LaFe3(BO3)4 (R32): calculated and measured properties

Volume
- lab: 10.09 Å³/atom (diffraction)
- calculated, r2SCAN+U: 10.32 Å³/atom
- calculated, r2SCAN: 10.28 Å³/atom
- calculated, PBE: 10.57 Å³/atom
- calculated, HSE06: 10.26 Å³/atom

Néel temperature
- lab: 22 K (by magnetisation and heat capacity, on a polycrystal)
- calculated, r2SCAN+U: 34 K